First-principles data

r²SCAN+D4 run on monoclinic InS in C2/m, No. 12, atomically thin sheet, 2 layers finished: VBM depth below vacuum = 6.0 eV
WC run on tetragonal LaVO₄, (100) face, 3.8 Å film finished: VBM depth below vacuum = 6.7 eV
HSE06@PBE run on ZB InP, (110) face, 12.6 Å film finished: VBM depth below vacuum = 5.6 eV [experiment: ionisation energy 5.85 eV ((110) face, photoemission)]
HSE06@PBE run on cassiterite (SnO₂), (110) face, 16.8 Å film finished: VBM depth below vacuum = 8.7 eV [experiment: SnO2 (P42/mnm): ionisation energy 8.6 eV]
HSE03 run on monoclinic GeSiO₄ in P2/c, No. 13, (001) face, 4.7 Å film finished: VBM depth below vacuum = 9.0 eV
r²SCAN run on InI, (010) slab, about 12 Å thick, with Na for the outermost In finished: VBM depth below vacuum = 4.1 eV
HSE06@PBE run on α-cristobalite SiO₂, (001) face, 7.0 Å film finished: VBM depth below vacuum = 9.4 eV [experiment: SiO2 (amorphous): ionisation energy 9.4 eV]
HSE06+D3(BJ) run on monoclinic Sb₄S₃Se₃ in Pm, No. 6, atomically thin sheet, 1 layer (remark: doubtful) finished: VBM depth below vacuum = 5.8 eV
SCAN run on Mo2S3Se in Cm, sheet, 1 layer (remark: doubtful) finished: VBM depth below vacuum = 6.2 eV
SCAN run on trigonal BiI₃ in P3̄1m, No. 162, atomically thin sheet, 1 layer finished: VBM depth below vacuum = 6.7 eV [experiment: BiI3 (R-3): ionisation energy 6 eV (film, ultraviolet photoelectron spectroscopy)]
HSEsol run on BiSbSe3, sheet (remark: doubtful) finished: VBM depth below vacuum = 6.1 eV
GGA-PBE run on monoclinic ZrTiO₄ in Pc, No. 7, (010) face, 5.0 Å film finished: VBM depth below vacuum = 7.7 eV
GGA-PBE run on tetragonal PtZnO₂ in P4/nmm, No. 129, atomically thin sheet, 1 layer finished: VBM depth below vacuum = 5.7 eV
GGA-PBE run on monoclinic MgTiO₃ in C2/m, No. 12, (100) face, 6.3 Å film finished: VBM depth below vacuum = 7.6 eV
PBE+D3(BJ) run on zinc-blende GaBi, (110) face, 4.6 Å film finished: VBM depth below vacuum = 4.4 eV
GGA-PBEsol run on hexagonal Si₃As₃N in P6₃/m, No. 176, (0001) face, 7.7 Å film finished: VBM depth below vacuum = 4.7 eV